* ordered ZnS0.25Se0.75 [#121], Br_Se defect (site 2 of 2), 1/12 substitution: LDA computed widest gap near the Fermi level 1.153 eV, computed gap between filled and empty levels 0.000 eV
* Cs2SiS3 [#12]: revPBE0 computed widest gap near the Fermi level 4.887 eV, computed gap between filled and empty levels 4.887 eV
* HfSiO4 [#141], Au_Si defect, 1/6 substitution: HSE06 computed widest gap near the Fermi level 2.489 eV, computed gap between filled and empty levels 1.508 eV, net spin moment of the cell 1 μB, largest spin moment on one atom 0.312 μB [observed: undoped HfSiO4 (amorphous): band gap 6.0 eV]
* CaCu2O4 [#53], Cd_Cu defect, 1/8 substitution: PBEsol (remark: doubtful) computed widest gap near the Fermi level 0.464 eV
* In4Ga2PAs5 [#25], v_As⁰ defect (site 4 of 5), 24-atom simulation cell: r2SCAN computed widest gap near the Fermi level 0.251 eV, computed gap between filled and empty levels 0.000 eV
* MgCd2Te3 [#9], Ga_Cd defect (site 2 of 2), 1/12 substitution: HSE06 computed widest gap near the Fermi level 1.595 eV, computed gap between filled and empty levels 0.000 eV
* monoclinic WO3 [#14], Ni_W defect (site 2 of 2), 1/8 substitution: r2SCAN computed widest gap near the Fermi level 0.774 eV, computed gap between filled and empty levels 0.774 eV [observed: undoped WO3 (P21/c): band gap 2.7 eV (indirect)]
* PbGeI4 [#12], Al_Pb defect, dopant: Al, 25%: r2SCAN computed widest gap near the Fermi level 1.401 eV, computed gap between filled and empty levels 0.597 eV
* MoGe11N16 [#10]: LDA (remark: doubtful: the moment doesn't fit the electron count, so bands are partly filled on this k-mesh) computed widest gap near the Fermi level 0.603 eV, computed gap between filled and empty levels 0.000 eV
* Na3BS3 [#15], F_i⁰ defect, 28-atom simulation cell: HSEsol (remark: doubtful: the moment doesn't fit the electron count, so bands are partly filled on this k-mesh) computed widest gap near the Fermi level 3.074 eV, computed gap between filled and empty levels 0.000 eV, net spin moment of the cell 0.524 μB, largest spin moment on one atom 0.175 μB
* W2MoTe6 [#187]: r2SCAN50 computed widest gap near the Fermi level 2.604 eV, computed gap between filled and empty levels 2.604 eV
* Cd5ZnSe5Te [#25], Au_Cd defect (site 5 of 5), 1/10 substitution: BEEF-vdW computed widest gap near the Fermi level 0.282 eV, computed gap between filled and empty levels 0.000 eV
* Sn2Ge2SeTe3 [#160], Bi_Ge defect (next to 3 Se and 3 Te), 1/8 substitution: PBEsol computed widest gap near the Fermi level 0.253 eV, computed gap between filled and empty levels 0.000 eV
* MgCdZnSe3 [#156], As_Se defect (next to 1 Cd and 3 Mg), 1/12 substitution: HSE12s computed widest gap near the Fermi level 1.658 eV, computed gap between filled and empty levels 0.000 eV, net spin moment of the cell 1 μB, largest spin moment on one atom 0.340 μB
* SnZnO2 [P-1], neutral Sn vacancy (4-fold site), 32-atom cell: r2SCAN computed widest gap near the Fermi level 1.143 eV, computed gap between filled and empty levels 1.143 eV
* CsRbMg2Bi2 [#99]: HSE06 computed widest gap near the Fermi level 0.903 eV, computed gap between filled and empty levels 0.903 eV
* wolframite-type GaTaO4: DD-RSH-CAM computed widest gap near the Fermi level 6.285 eV, computed gap between filled and empty levels 6.285 eV [observed: band gap 4.61 eV (powder, diffuse reflectance)]
* In6As5Sb [P-4m2], Zn substituting for In (site 3 of 3), 4.17% Zn: HSE06 computed widest gap near the Fermi level 0.232 eV, computed gap between filled and empty levels 0.000 eV
* MgCd2Zn5O8 [#6]: HSE06 computed widest gap near the Fermi level 1.816 eV, computed gap between filled and empty levels 1.816 eV
* Zn4SSe2Te [#38], Te_Zn⁰ defect (next to 2 S and 2 Se), 32-atom simulation cell: HSE06 computed widest gap near the Fermi level 0.831 eV, computed gap between filled and empty levels 0.831 eV, net spin moment of the cell 2 μB, largest spin moment on one atom 0.691 μB
* α-MoO3 [#62], Fe_Mo defect, dopant: Fe, 12.5%: HSE06 computed widest gap near the Fermi level 2.109 eV, computed gap between filled and empty levels 2.109 eV, net spin moment of the cell 2 μB, largest spin moment on one atom 1.980 μB [observed: undoped MoO3 (orthorhombic layered, Pnma): band gap 3.0 eV]
* Mg2SiO4 [#36], Cd_Si defect, 1/10 substitution: r2SCAN+SOC computed widest gap near the Fermi level 5.196 eV, computed gap between filled and empty levels 0.076 eV [observed: undoped Mg2SiO4 (forsterite, Pnma): band gap 8.4 eV (single crystal)]
* Cs5HF4 [I4/m], neutral H interstitial, 30-atom cell: DD-RSH-CAM (remark: doubtful) computed widest gap near the Fermi level 3.666 eV
* ordered AgTe0.5S0.5 [#7], v_S⁰ defect, 32-atom simulation cell: optB88-vdW computed widest gap near the Fermi level 0.413 eV, computed gap between filled and empty levels 0.413 eV
* Cu2CoCrO4 [C2/m]: TPSSh computed widest gap near the Fermi level 2.029 eV, computed gap between filled and empty levels 2.029 eV, largest spin moment on one atom 2.756 μB
* BaPd2S4 [#11], I_S defect (next to 1 S), 1/16 substitution: HSE06 computed widest gap near the Fermi level 0.388 eV, computed gap between filled and empty levels 0.000 eV
* BaLa2Te4 [Cmcm]: HSEsol computed widest gap near the Fermi level 1.198 eV, computed gap between filled and empty levels 1.198 eV
* ZnBiO3 [#2], v_Zn⁰ defect (site 3 of 4), 40-atom simulation cell: HSE06 computed widest gap near the Fermi level 1.440 eV, computed gap between filled and empty levels 0.000 eV
* MgHfTi2O7 [C2], neutral Ti interstitial, 33-atom cell: AM05 (remark: doubtful: the moment doesn't fit the electron count, so bands are partly filled on this k-mesh) computed widest gap near the Fermi level 3.057 eV, computed gap between filled and empty levels 0.000 eV
* Zr3SiO8 [I-42m], neutral Zr vacancy (4-fold site), 24-atom cell: HSE06 computed widest gap near the Fermi level 2.744 eV, computed gap between filled and empty levels 2.226 eV, net spin moment of the cell 4 μB, largest spin moment on one atom 0.706 μB
* Mg7PTe8 [#8], far configuration: DD-r2SCANH computed widest gap near the Fermi level 1.490 eV, computed gap between filled and empty levels 1.490 eV
* ReCl3 [R-3m]: r2SCAN+rVV10 computed widest gap near the Fermi level 1.013 eV, computed gap between filled and empty levels 1.013 eV